Computed values

When ordered BeSe0.5Te0.5 (space group I-42d, No. 122) is calculated with MACE-MPA-0+D3(BJ) (machine-learned potential), the arithmetic mean of the Voigt and Reuss shear moduli is 43.88 GPa, the E_Hill is 111.1 GPa, the elastic constant C11 is 122.9 GPa, the elastic constant C12 is 62.27 GPa, the elastic constant C13 is 56.76 GPa and the elastic constant C33 is 115.8 GPa.

When Hf2ZrTiO8 (space group Cmm2, No. 35) is calculated with GGA-PBEsol, the arithmetic mean of the Voigt and Reuss shear moduli is 104.2 GPa, the E_Hill is 270.3 GPa, the Poisson's ratio (Voigt–Reuss–Hill average) is 0.298, the longitudinal acoustic velocity (polycrystalline average) is 7.069 km/s and the transverse elastic wave velocity in the polycrystal is 3.793 km/s.

We ran SevenNet-l3i5 (machine-learned potential) on MnCo2InGa2 (space group I4/mmm, No. 139) and found that its arithmetic mean of the Voigt and Reuss shear moduli is 37.58 GPa, its E_Hill is 100.1 GPa, its highest phonon frequency at q = 0 for the cell used in the calculation is 243.9 cm-1, its energy of mixing ΔE_mix (reference states: MnCo2Ga3 and MnCo2In3, both in space group P4/mmm) is 31.06 meV per atom, its Poisson's ratio (Voigt–Reuss–Hill average) is 0.332 and its longitudinal acoustic velocity (polycrystalline average) is 4.199 km/s.

When In3Al2As4Sb (space group R3m, No. 160) is calculated with PET-MAD-S 1.6 (machine-learned potential), the arithmetic mean of the Voigt and Reuss shear moduli is 27.78 GPa, the E_Hill is 71.86 GPa, the elastic constant C11 is 97.23 GPa, the elastic constant C12 is 39.73 GPa, the elastic constant C13 is 33.32 GPa and the elastic constant C33 is 115.1 GPa.

When K2SnHfSe4 (space group P2/m, No. 10) is calculated with SOGGA, the arithmetic mean of the Voigt and Reuss shear moduli is 24.50 GPa, the E_Hill is 60.66 GPa, the Poisson's ratio (Voigt–Reuss–Hill average) is 0.238, the longitudinal acoustic velocity (polycrystalline average) is 3.662 km/s, the transverse elastic wave velocity in the polycrystal is 2.147 km/s and the elastic Debye temperature θD is 236.2 K.

When Nb2CuRh (space group C2/m, No. 12) is calculated with PET-OMat-S (machine-learned potential), the arithmetic mean of the Voigt and Reuss shear moduli is 48.44 GPa, the E_Hill is 133.9 GPa, the highest phonon frequency at q = 0 for the cell used in the calculation is 261.4 cm-1, the energy of mixing ΔE_mix (reference states: NbRh and NbCu, both in space group P2/m) is -24.81 meV per atom, the Poisson's ratio (Voigt–Reuss–Hill average) is 0.382 and the longitudinal acoustic velocity (polycrystalline average) is 5.194 km/s.

When MnCuF6 (space group R-3, No. 148) is calculated with CHGNet 0.3.0 (machine-learned potential) (remark: not the ground state), the arithmetic mean of the Voigt and Reuss shear moduli is 25.59 GPa, the E_Hill is 61.61 GPa, the elastic constant C11 is 59.05 GPa, the elastic constant C12 is 2.76 GPa, the elastic constant C13 is 34.56 GPa and the elastic constant C33 is 86.51 GPa.

When ZnSnPAs (space group I212121, No. 24) is calculated with PET-MAD-S 1.6 (machine-learned potential), the arithmetic mean of the Voigt and Reuss shear moduli is 35.75 GPa, the E_Hill is 89.95 GPa, the Poisson's ratio (Voigt–Reuss–Hill average) is 0.258, the longitudinal acoustic velocity (polycrystalline average) is 4.670 km/s, the transverse elastic wave velocity in the polycrystal is 2.667 km/s and the elastic Debye temperature θD is 306.1 K.

When NaRbTa2S4 (space group P-3m1) is calculated with PET-MAD-S 1.6 (machine-learned potential), the arithmetic mean of the Voigt and Reuss shear moduli is 47.50 GPa, the E_Hill is 117.9 GPa, the elastic constant C11 is 149.4 GPa, the elastic constant C12 is 56.31 GPa, the elastic constant C13 is 31.45 GPa and the elastic constant C33 is 149.0 GPa.

When Mg3Zr4Al (space group P4/mmm, No. 123) is calculated with MACE-MPA-0 (machine-learned potential), the arithmetic mean of the Voigt and Reuss shear moduli is 24.56 GPa, the E_Hill is 67.21 GPa, the elastic constant C11 is 86.62 GPa, the elastic constant C12 is 84.77 GPa, the elastic constant C13 is 80.28 GPa and the elastic constant C33 is 106.9 GPa.

When Si6GeCSn4 (space group C2, No. 5) is calculated with PET-OMat-S (machine-learned potential), the arithmetic mean of the Voigt and Reuss shear moduli is 38.85 GPa, the E_Hill is 98.08 GPa, the highest phonon frequency at q = 0 for the cell used in the calculation is 578.5 cm-1, the energy of mixing ΔE_mix (reference states: Si3GeSn2 and Si3CSn2, both in space group Imm2) is -29.48 meV per atom, the Poisson's ratio (Voigt–Reuss–Hill average) is 0.262 and the longitudinal acoustic velocity (polycrystalline average) is 5.267 km/s.

When NaMgBN2 (space group I-4m2) is calculated with PET-OMAD-S (machine-learned potential), the arithmetic mean of the Voigt and Reuss shear moduli is 16.56 GPa, the E_Hill is 45.99 GPa, the elastic constant C11 is 83.62 GPa, the elastic constant C12 is 68.95 GPa, the elastic constant C13 is 50.19 GPa and the elastic constant C33 is 114.7 GPa.

We ran GGA-PBEsol on Zn2Sn2P3Sb (space group C2, No. 5) and found that its arithmetic mean of the Voigt and Reuss shear moduli is 35.39 GPa, its E_Hill is 89.83 GPa, its Poisson's ratio (Voigt–Reuss–Hill average) is 0.269, its longitudinal acoustic velocity (polycrystalline average) is 4.734 km/s, its transverse elastic wave velocity in the polycrystal is 2.660 km/s and its elastic Debye temperature θD is 304.7 K.

We ran PBEsol+D3(BJ)-ATM on CsTaF6 (space group Fm-3m, No. 225) and found that its arithmetic mean of the Voigt and Reuss shear moduli is 3.87 GPa, its E_Hill is 10.55 GPa, its elastic constant C11 is 34.17 GPa, its elastic constant C12 is 2.19 GPa and its elastic constant C44 is 0.60 GPa.

We ran MACE-MPA-0 (machine-learned potential) on ZrMoZn6 (space group P4/mmm) and found that its arithmetic mean of the Voigt and Reuss shear moduli is 32.38 GPa, its E_Hill is 88.09 GPa, its elastic constant C11 is 141.9 GPa, its elastic constant C12 is 112.9 GPa, its elastic constant C13 is 83.48 GPa and its elastic constant C33 is 119.2 GPa.

We ran r²SCAN on Pb3SSe2 (space group P-3m1) and found that its arithmetic mean of the Voigt and Reuss shear moduli is 30.29 GPa, its E_Hill is 76.48 GPa, its elastic constant C11 is 91.94 GPa, its elastic constant C12 is 28.28 GPa and its elastic constant C13 is 40.96 GPa.

We ran PET-OMAD-S (machine-learned potential) on LaAuSi (space group Pmma) and found that its arithmetic mean of the Voigt and Reuss shear moduli is 33.95 GPa, its E_Hill is 90.42 GPa, its Poisson's ratio (Voigt–Reuss–Hill average) is 0.332, its longitudinal acoustic velocity (polycrystalline average) is 3.861 km/s, its transverse elastic wave velocity in the polycrystal is 1.939 km/s and its elastic Debye temperature θD is 230.0 K.

When In2GaAl3P6 (space group P-4m2, No. 115) is calculated with PET-OMAD-S+D3(BJ) (machine-learned potential), the arithmetic mean of the Voigt and Reuss shear moduli is 36.39 GPa, the E_Hill is 94.96 GPa, the elastic constant C11 is 139.5 GPa, the elastic constant C12 is 38.91 GPa, the elastic constant C13 is 64.83 GPa and the elastic constant C33 is 113.2 GPa.

We ran SevenNet-l3i5 (machine-learned potential) on RbBiIn2Cl6 (space group R3, No. 146) and found that its arithmetic mean of the Voigt and Reuss shear moduli is 3.39 GPa, its E_Hill is 9.39 GPa, its elastic constant C11 is 19.98 GPa, its elastic constant C12 is 15.03 GPa, its elastic constant C13 is 10.81 GPa and its elastic constant C33 is 14.75 GPa.

We ran SevenNet-l3i5 (machine-learned potential) on PtPd5 (space group Cmmm) and found that its arithmetic mean of the Voigt and Reuss shear moduli is 56.98 GPa, its E_Hill is 154.9 GPa, its Poisson's ratio (Voigt–Reuss–Hill average) is 0.359, its longitudinal acoustic velocity (polycrystalline average) is 4.466 km/s, its transverse elastic wave velocity in the polycrystal is 2.091 km/s and its elastic Debye temperature θD is 281.4 K.

We ran HSE on CuPdAg4 (space group Pmmm) and found that its arithmetic mean of the Voigt and Reuss shear moduli is 32.21 GPa, its E_Hill is 87.61 GPa, its Poisson's ratio (Voigt–Reuss–Hill average) is 0.360, its longitudinal acoustic velocity (polycrystalline average) is 3.798 km/s, its transverse elastic wave velocity in the polycrystal is 1.776 km/s and its elastic Debye temperature θD is 234.8 K.

When TaCoNiCu (space group Pmmm, No. 47) is calculated with PET-OMat-S (machine-learned potential), the arithmetic mean of the Voigt and Reuss shear moduli is 57.55 GPa, the E_Hill is 157.5 GPa, the Poisson's ratio (Voigt–Reuss–Hill average) is 0.368, the longitudinal acoustic velocity (polycrystalline average) is 4.814 km/s, the transverse elastic wave velocity in the polycrystal is 2.198 km/s and the elastic Debye temperature θD is 316.8 K.

When Zr6RuIn2 (space group P-62m, No. 189) is calculated with SevenNet-l3i5 (machine-learned potential), the arithmetic mean of the Voigt and Reuss shear moduli is 12.14 GPa, the E_Hill is 34.88 GPa, the elastic constant C11 is 107.1 GPa, the elastic constant C12 is 94.69 GPa, the elastic constant C13 is 83.05 GPa and the elastic constant C33 is 101.1 GPa.

We ran r²SCAN on chalcopyrite BeSiAs2 (space group I-42d) and found that its arithmetic mean of the Voigt and Reuss shear moduli is 63.73 GPa, its E_Hill is 152.7 GPa, its elastic constant C11 is 146.8 GPa, its elastic constant C12 is 52.06 GPa and its elastic constant C13 is 52.66 GPa.

We ran MACE-MPA-0+D3(BJ) (machine-learned potential) on CaCdOTe (space group P63mc, No. 186) and found that its arithmetic mean of the Voigt and Reuss shear moduli is 22.10 GPa, its E_Hill is 58.23 GPa, its elastic constant C11 is 78.35 GPa, its elastic constant C12 is 38.09 GPa, its elastic constant C13 is 40.11 GPa and its elastic constant C33 is 85.93 GPa.

When SrGeF6 (space group R-3m, No. 166) is calculated with PET-MAD-S 1.6+D3(BJ) (machine-learned potential), the arithmetic mean of the Voigt and Reuss shear moduli is 28.37 GPa, the E_Hill is 74.91 GPa, the elastic constant C11 is 101.9 GPa, the elastic constant C12 is 61.54 GPa, the elastic constant C13 is 36.79 GPa and the elastic constant C33 is 152.7 GPa.

We ran PET-MAD-S 1.6 (machine-learned potential) on Rb4IBr3F4 (space group Amm2, No. 38) and found that its arithmetic mean of the Voigt and Reuss shear moduli is 8.83 GPa, its E_Hill is 23.39 GPa, its highest phonon frequency at q = 0 for the cell used in the calculation is 292.7 cm-1, its energy of mixing ΔE_mix (reference states: RbBrF and RbIF, both in space group I4/mmm) is -6.898 meV per atom, its Poisson's ratio (Voigt–Reuss–Hill average) is 0.325 and its longitudinal acoustic velocity (polycrystalline average) is 2.940 km/s.

We ran MACE-MPA-0 (machine-learned potential) on YPtAs (space group P63mc, No. 186) and found that its arithmetic mean of the Voigt and Reuss shear moduli is 37.86 GPa, its E_Hill is 102.2 GPa, its elastic constant C11 is 216.7 GPa, its elastic constant C12 is 138.9 GPa, its elastic constant C13 is 77.06 GPa and its elastic constant C33 is 108.6 GPa.

When CaTiO3 (space group R-3, No. 148) is calculated with r²SCAN, the arithmetic mean of the Voigt and Reuss shear moduli is 66.38 GPa, the E_Hill is 173.7 GPa, the elastic constant C11 is 281.2 GPa, the elastic constant C12 is 135.6 GPa, the elastic constant C13 is 84.97 GPa and the elastic constant C33 is 215.3 GPa. As measured, CaTiO3 (Pnma) has a shear modulus of 106 GPa (ultrasonic interferometry).

We ran GGA-PBEsol on ordered TiGa0.5Al1.5 (space group R-3m, No. 166) and found that its arithmetic mean of the Voigt and Reuss shear moduli is 96.41 GPa, its E_Hill is 227.6 GPa, its elastic constant C11 is 246.9 GPa, its elastic constant C12 is 52.06 GPa, its elastic constant C13 is 55.53 GPa and its elastic constant C33 is 248.0 GPa.

We ran SevenNet-l3i5 (machine-learned potential) on MgPdF6 (space group Fm-3m, No. 225) and found that its arithmetic mean of the Voigt and Reuss shear moduli is 27.65 GPa, its E_Hill is 74.00 GPa, its elastic constant C11 is 164.4 GPa, its elastic constant C12 is 31.97 GPa, its elastic constant C44 is 13.99 GPa and its Poisson's ratio (Voigt–Reuss–Hill average) is 0.338.

When CsBeBr3 (space group C2/m, No. 12) is calculated with PET-OMat-S (machine-learned potential), the arithmetic mean of the Voigt and Reuss shear moduli is 3.11 GPa, the E_Hill is 8.14 GPa, the highest phonon frequency at q = 0 for the cell used in the calculation is 521.0 cm-1, the Poisson's ratio (Voigt–Reuss–Hill average) is 0.310, the longitudinal acoustic velocity (polycrystalline average) is 1.798 km/s and the transverse elastic wave velocity in the polycrystal is 0.944 km/s.